DFT results

B2Fe4MnP (Fmmm) by PBEsol → cell parameter a 7.650 angstrom, b 7.654 angstrom, c lattice constant 10.10 angstrom
F2Fe (C2/m) by PBEsol (remark: not the ground state) → mean atomic volume 12.3 Å³/atom; vs lab value: F2Fe (P42/mnm): volume 12.16 Å³/atom (diffraction)